Simulation summary

r2SCAN+rVV10 gives perovskite CaTiO3 with 4 Na for Ca and 4 Nb for Ti in 8 formula units (one quasi-random cell, stress-free, space group P1, pseudocubic axes a ≤ b ≤ c) (remark: not checked against measurements) a cell length a of 3.836 Å, a b-axis length of 3.850 Å, a lattice constant c of 3.856 Å and a cell volume per formula unit of 56.93 Å³.

GGA-PBEsol gives polar orthorhombic (Pca21) HfO2 with Ca on 3.12% of the cation sites and Ta on 6.25% of the cation sites (stress-free, one quasi-random Hf29Ta2CaO64 cell) (remark: not checked against measurements) an a-axis lattice parameter of 5.230 Å, a b-axis lattice constant of 5.016 Å and a c of 5.044 Å.

GGA-PBEsol gives perovskite BaTiO3 with 6 Pb for Ba in 8 formula units (one quasi-random cell, stress-free, space group P4mm, pseudocubic axes a ≤ b ≤ c) (remark: not checked against measurements) a cell length a of 3.899 Å, a b-axis length of 3.899 Å, a lattice constant c of 4.144 Å, a cell volume per formula unit of 62.98 Å³ and a mean interoctahedral B–X–B bond angle of 168.6 °.

GGA-PBEsol predicts that niobium mononitride in #225 (under a constant hydrostatic pressure of 8 GPa) (remark: in r2SCAN the structure is unstable, or nearly so, even before it's strained) has an a-axis length of 4.347 Å. In the lab, NbN (Fm-3m) at ambient pressure shows a = 4.389 Å (diffraction).

HSE gives wurtzite ZnS containing 33.3 at.% calcium relative to total cations (stress-free, one quasi-random Zn32Ca16S48 cell) (remark: not checked against measurements) an a-axis lattice parameter of 4.084 Å and a c of 6.357 Å.

r2SCAN+rVV10 gives sulfur-substituted ZnO in the layered hexagonal structure held planar, with 2.08% of anion sites occupied by S (stress-free, Zn48O47S cell) (remark: not checked against measurements) an a-axis lattice parameter of 3.422 Å and a c of 4.480 Å.

GGA-PBEsol predicts that Y-substituted AlN in the layered hexagonal phase, kept flat, with Y at 8.33% cation-site occupancy (clamped to the wurtzite phase's (0001) plane at -3% biaxial strain, one quasi-random Al44Y4N48 cell) (remark: not checked against measurements) has an a-axis lattice parameter of 3.079 Å and a c of 5.562 Å.

r2SCAN+rVV10 predicts that Hf0.5Zr0.5O2 (polar orthorhombic, No. 29) doped with Al and V on 9.38% and 9.38% of the cation sites respectively (stress-free, one quasi-random Hf13Zr13Al3V3O64 cell) (remark: not checked against measurements) has an a-axis lattice parameter of 5.284 Å, a b-axis lattice constant of 4.974 Å and a c of 5.025 Å.

r²SCAN predicts that polar orthorhombic (Pca21) ZrO2 with Ca on 6.25% of the cation sites and compensating vacancies on 3.12% of the O sites ((001) film at 0% biaxial strain, one quasi-random Zr30Ca2O62 cell) (remark: not checked against measurements; the polar phase is strongly distorted) has an a-axis lattice parameter of 5.239 Å, a b-axis lattice constant of 5.101 Å and a c of 5.147 Å.

r²SCAN gives WPt2 in #71 an a-axis length of 2.7729 Å, a cell length b of 3.9561 Å and a lattice constant c of 8.2997 Å.

r²SCAN gives polar orthorhombic (Pca21) HfO2 with N on 3.12% of the anion sites and H on 3.12% of the anion sites (stress-free, Hf32O60N2H2 cell) (remark: not checked against measurements) an a-axis lattice parameter of 5.241 Å, a b-axis lattice constant of 5.032 Å and a c of 5.071 Å.

r²SCAN predicts that layered hexagonal (held flat) GaN with Zn on 16.7% of the cation sites and Ti on 16.7% of the cation sites (clamped to the wurtzite phase's (0001) plane at -2% biaxial strain, one quasi-random Ga32Zn8Ti8N48 cell) (remark: not checked against measurements) has an a-axis lattice parameter of 3.152 Å and a c of 5.275 Å.

LDA gives perovskite BaTiO3 with 1 substitutional Ga_Ti and 1 interstitial H in 8 formula units (lowest arrangement found, stress-free, space group P1, pseudocubic axes a ≤ b ≤ c) (remark: not checked against measurements) a cell length a of 3.926 Å, a b-axis length of 3.961 Å, a lattice constant c of 3.982 Å, a cell volume per formula unit of 61.92 Å³, a mean interoctahedral B–X–B bond angle of 174.7 ° and a greatest deviation of any interaxial angle from 90° of 0.5 °.

GGA-PBEsol gives GaN in the NaCl (B1) structure containing 4.17% beryllium and 4.17% titanium on the metal sites (stress-free, one quasi-random Ga44Be2Ti2N48 cell) (remark: not checked against measurements) an a-axis lattice parameter of 4.219 Å.

r2SCAN+rVV10 predicts that ZnO with dual cation substitution by Na (8.33%) and Al (8.33%) in the layered-hexagonal (h-BN-type) phase, layers held planar (stress-free, one quasi-random Zn40Na4Al4O48 cell) (remark: not checked against measurements) has an a-axis lattice parameter of 3.436 Å and a c of 4.374 Å.

LDA predicts that V-substituted TiO2 (rutile phase, 4 V replacing Ti, 1 Ti vacancy, 12 f.u. cell) (lowest arrangement found, stress-free, space group P1, the ideal rutile cell's axes a ≤ b) (remark: not checked against measurements) has a cell length a of 4.541 Å, a b-axis length of 4.544 Å, a lattice constant c of 2.889 Å, a cell volume per formula unit of 29.81 Å³ and a greatest deviation of any interaxial angle from 90° of 0.2 °.

r²SCAN gives ZnO in the NaCl (B1) structure containing 16.7% lithium and 16.7% aluminum on the metal sites (stress-free, one quasi-random Zn32Li8Al8O48 cell) (remark: not checked against measurements) an a-axis lattice parameter of 4.192 Å.

r2SCAN+rVV10 predicts that Hf0.5Zr0.5O2:(Al,H) in the polar Pca2₁ phase, 6.25% cation-site Al and 3.12% anion-site H (stress-free, one quasi-random Hf15Zr15Al2O62H2 cell) (remark: not checked against measurements) has an a-axis lattice parameter of 5.253 Å, a b-axis lattice constant of 5.013 Å and a c of 5.037 Å.

LDA gives Al0.75Sc0.25N in the layered hexagonal form with layers held flat, 2.08% of cation sites and 2.08% of N sites vacant as compensating vacancies (stress-free, one quasi-random Al35Sc12N47 cell) an a-axis lattice parameter of 3.373 Å and a c of 4.214 Å.

GGA-PBEsol gives perovskite CaTiO3:K,Nb with 2 K_Ca and 2 Nb_Ti per 8 formula units (one quasi-random cell, stress-free, space group Cc, pseudocubic axes a ≤ b ≤ c) (remark: not checked against measurements) a cell length a of 3.848 Å, a b-axis length of 3.848 Å, a lattice constant c of 3.900 Å and a cell volume per formula unit of 57.76 Å³.

r2SCAN+rVV10 predicts that beryllium and zirconium co-doped zinc blende GaN, 8.33 at.% Be and 8.33 at.% Zr on the cation sublattice (stress-free, one quasi-random Ga40Be4Zr4N48 cell) (remark: not checked against measurements) has an a-axis lattice parameter of 4.492 Å.

r2SCAN+rVV10 gives a (001) superlattice of perovskite BaTiO3 and BaZrO3 (2 and 2 cation planes in turn, stress-free, space group Pnc2, pseudocubic axes a ≤ b) (remark: not checked against measurements) a cell length a of 4.152 Å, a b-axis length of 4.152 Å, a lattice constant c of 4.048 Å, a cell volume per formula unit of 69.76 Å³, a mean interoctahedral B–X–B bond angle of 173.2 ° and a greatest deviation of any interaxial angle from 90° of 0.3 °.

LDA gives layered hexagonal (held flat) GaN with In on 16.7% of the cation sites (clamped to the wurtzite phase's (0001) plane at -1% biaxial strain, one quasi-random Ga40In8N48 cell) (remark: not checked against measurements) an a-axis lattice parameter of 3.178 Å and a c of 5.292 Å.

r2SCAN+rVV10 gives perovskite-type CaTiO3 in which bismuth replaces 1 of the calcium atoms and scandium replaces 1 of the titanium atoms in 8 formula units (one quasi-random cell, stress-free, space group P1, pseudocubic axes a ≤ b ≤ c) (remark: not checked against measurements) a cell length a of 3.837 Å, a b-axis length of 3.844 Å, a lattice constant c of 3.847 Å and a cell volume per formula unit of 56.71 Å³.

r²SCAN gives GaN with dual cation substitution by Li (8.33%) and Zr (16.7%) in the layered-hexagonal (h-BN-type) phase, layers held planar (stress-free, one quasi-random Ga36Zr8Li4N48 cell) (remark: not checked against measurements) an a-axis lattice parameter of 3.403 Å and a c of 4.661 Å.

r²SCAN predicts that lithium and indium co-doped zinc blende ZnO, 25 at.% Li and 25 at.% In on the cation sublattice (stress-free, one quasi-random Zn24Li12In12O48 cell) (remark: not checked against measurements) has an a-axis lattice parameter of 4.623 Å.

LDA predicts that GaN with dual cation substitution by Be (8.33%) and Ge (8.33%) in the layered-hexagonal (h-BN-type) phase, layers held planar (stress-free, one quasi-random Ga40Be4Ge4N48 cell) (remark: not checked against measurements) has an a-axis lattice parameter of 3.229 Å and a c of 4.711 Å.

r²SCAN predicts that layered hexagonal (held flat) AlN with Zn on 8.33% of the cation sites and Zr on 8.33% of the cation sites (clamped to the wurtzite phase's (0001) plane at -2% biaxial strain, one quasi-random Al40Zn4Zr4N48 cell) (remark: not checked against measurements) has an a-axis lattice parameter of 3.105 Å and a c of 4.719 Å.

GGA-PBEsol gives boron monoarsenide in #216 (under a constant hydrostatic pressure of 8 GPa) an a-axis length of 4.686 Å. Experiment gives BAs (zincblende, F-43m) at ambient pressure a = 4.776 Å (298 K).

LDA gives yttrium-doped, cation-deficient ZnO, hexagonal BN-like polymorph with planarity enforced, 4.17% dopant and 2.08% compensating vacancies on cation sites (stress-free, one quasi-random Zn45Y2O48 cell) (remark: not checked against measurements) an a-axis lattice parameter of 3.392 Å and a c of 4.399 Å.

r²SCAN gives lithium and niobium co-doped zinc blende GaN, 4.17 at.% Li and 4.17 at.% Nb on the cation sublattice (stress-free, one quasi-random Ga44Li2Nb2N48 cell) (remark: not checked against measurements) an a-axis lattice parameter of 4.517 Å.

HSE gives HfO2 (polar orthorhombic, No. 29) doped with Y and V on 3.12% and 3.12% of the cation sites respectively (stress-free, one quasi-random Hf30YVO64 cell) (remark: not checked against measurements) an a-axis lattice parameter of 5.277 Å, a b-axis lattice constant of 5.035 Å and a c of 5.069 Å.